Calculated properties

Compound	Symmetry	Case	experiment	Method	Remark	Result
MgTe	Fm-3m	+1.5% biaxial strain in the (111) plane	-	r2SCAN	-	E(ε) − E(0) 3.859 meV atom⁻¹; average in-plane stress (σ_xx + σ_yy)/2 (tensile > 0) 1.539 GPa
trigonal Y3PtZn2	P-3m1	constrained to the Sc3PtZn2 lattice	-	WC	-	D(E) averaged from about 0.2 eV below to about 0.2 eV above E_F 0.590 states/eV per atom
trigonal Ta2Si3C5	P3m1	uniaxially strained by -0.75% along [0001]	-	SevenNet-l3i5 (machine-learned potential)	without LO-TO splitting	highest-frequency Γ mode without LO–TO splitting 852 1/cm
Ta2VCN2	Cm	on the lattice of Ta2NbCN2	-	revTPSS	-	D(E) averaged from about 0.2 eV below to about 0.2 eV above E_F 0.606 states/eV per atom
trigonal Cs2La2SSe3	P3m1	-0.75% biaxial strain parallel to (0001)	-	r2SCAN	-	a-axis length 4.409 Å; unit-cell parameter c 16.68 Å; mass density 4.803 g/cm^3; ⟨d_NN⟩ 3.150 Å; shortest center-to-vertex distance in the La coordination polyhedron 2.940 Å; distance from La to its farthest first-shell neighbor 3.034 Å
trigonal Mg2CdHgTe4	P3m1	-	-	M11	-	calculated min. direct gap 5.346 eV
D019 AlZr3	-	-	AlZr3 (Pm-3m): volume 21.18 Å³/atom (diffraction)	r2SCAN+SOC	-	volume 21.1 Å³/atom
LiNbIrGa	F-43m	-	-	PET-MAD-S 1.6+D3(BJ) (machine-learned potential)	-	polycrystalline longitudinal elastic wave velocity v_l 5.241 km/s; transverse elastic wave velocity in the polycrystal 2.757 km/s; Debye temperature from elastic constants 378.4 K
orthorhombic InGa2BP3Sb	Amm2	-	-	HSE06	-	formation energy from the elements -0.22 eV per atom
rhombohedral BaMg2Cu	R3m	-	-	HSE06	-	D(E) averaged from about 0.2 eV below to about 0.2 eV above E_F 0.588 states/eV per atom; mean Fermi velocity ⟨v_F⟩ 5.632 10⁵ m/s
Sr3CaSe4	Pm-3m	-	-	PET-OMAD-S (machine-learned potential)	-	bulk modulus B 49 GPa
cubic ZnTiIrGa	F-43m	constrained to the MgTiIrGa lattice	-	PBEsol	-	calculated min. direct gap 0.507 eV
InGaP2	Cmmm	-	InGaP2 (phase not stated): band gap 1.86 eV (lattice-matched to GaAs; varies with ordering)	B1WC	-	calculated E_gap 1.83 eV
orthorhombic CsRbLi2Zn2O4	C222	uniaxially strained by +2% along [001]	-	r2SCAN+D3(BJ)-ATM	-	lowest optical phonon frequency at Γ (imaginary shown as negative) 49.58 1/cm; ⟨ε_∞⟩ 3.429; polarization-averaged long-wavelength refractive index 1.852
cubic Ba2SrSO6	Fm-3m	-	-	r2SCAN	without LO-TO splitting	highest-frequency Γ mode without LO–TO splitting 746 1/cm
hexagonal zinc telluride	P63mc	-	volume 27.59 Å³/atom (diffraction)	MACE-MPA-0 (machine-learned potential)	-	volume 29.9 Å³/atom